First-principles data

formula, space group, case, functional, remark, result, measured
Li4HF3, Pm-3m, "O substituting for F, 1 in 12", HSE06, -, computed largest eigenvalue gap in the neighborhood of the Fermi level 6.982 eV; M_tot per cell 1 Bohr magnetons; maximum site-projected spin moment 0.628 Bohr magnetons, -
α-P3N5, C2/c, "O substituting for N (site 2 of 3), 1 in 20", HSE06, -, computed largest eigenvalue gap in the neighborhood of the Fermi level 2.380 eV; computed electronic gap between occupied and empty levels 2.380 eV; M_tot per cell 1 Bohr magnetons; maximum site-projected spin moment 0.167 Bohr magnetons, "P3N5 (amorphous): optical gap = 5.1 eV (film, approximate value)"
InGa2P3, P-4m2, "neutral Ga-site vacancy (V(Ga)) (site 1 of 2), 24-site supercell", r2SCAN, "doubtful: a missing or small moment may come from starting with too little spin, or none", computed largest eigenvalue gap in the neighborhood of the Fermi level 1.350 eV, -
Sn3GeO5, P21, "neutral Sn-site vacancy (V(Sn)) (site 3 of 3), 36-site supercell", HISS, -, computed largest eigenvalue gap in the neighborhood of the Fermi level 2.698 eV; computed electronic gap between occupied and empty levels 2.698 eV, -
breyite (CaSiO3), P-1, "Cu substituting for Ca (site 3 of 3), 1 in 6", HSE06, doubtful, computed largest eigenvalue gap in the neighborhood of the Fermi level 3.888 eV, -
PbReF6, R-3, -, PBEsol, doubtful: it relaxed to a cell whose proportions differ from the given one's by over 8%, computed largest eigenvalue gap in the neighborhood of the Fermi level 1.404 eV; computed electronic gap between occupied and empty levels 1.404 eV, -
Cs2KMoF6, Fm-3m, "neutral F-site vacancy (V(F)), 30-site supercell", HSE06, -, computed largest eigenvalue gap in the neighborhood of the Fermi level 2.035 eV; computed electronic gap between occupied and empty levels 2.035 eV; M_tot per cell 10 Bohr magnetons; maximum site-projected spin moment 2.243 Bohr magnetons, -
Mg2SiO4, P-3m1, "Te at the Si position (Te(Si)), 1 out of 6", r2SCAN+rVV10, -, computed largest eigenvalue gap in the neighborhood of the Fermi level 3.479 eV; computed electronic gap between occupied and empty levels 3.479 eV, "undoped Mg2SiO4 (forsterite, Pnma): band gap = 7.8 eV"
Zr3GeO8, I-42m, "Hf substituting for Zr (8-fold site), 1 in 6", DD-RSH-CAM, -, computed largest eigenvalue gap in the neighborhood of the Fermi level 6.756 eV; computed electronic gap between occupied and empty levels 6.756 eV, -
K3TaNb2O9, Pm, -, r2SCAN, -, computed largest eigenvalue gap in the neighborhood of the Fermi level 2.422 eV; computed electronic gap between occupied and empty levels 2.422 eV, -
Sn2TiO4, P42/mbc, "Te substituting for Ti, 1 in 4", MN15-L, -, computed largest eigenvalue gap in the neighborhood of the Fermi level 1.466 eV; computed electronic gap between occupied and empty levels 1.466 eV, "Sn2TiO4 (P42/mbc): optical gap = 1.5 eV (roughly, the onset of the photovoltage, at an unstated temperature, by surface photovoltage spectroscopy, on a powder)"
CdHg2ZnTe4, P-42m, "neutral Cd-site vacancy (V(Cd)), 32-site supercell", r2SCAN, -, computed largest eigenvalue gap in the neighborhood of the Fermi level 0.513 eV; computed electronic gap between occupied and empty levels 0.000 eV, -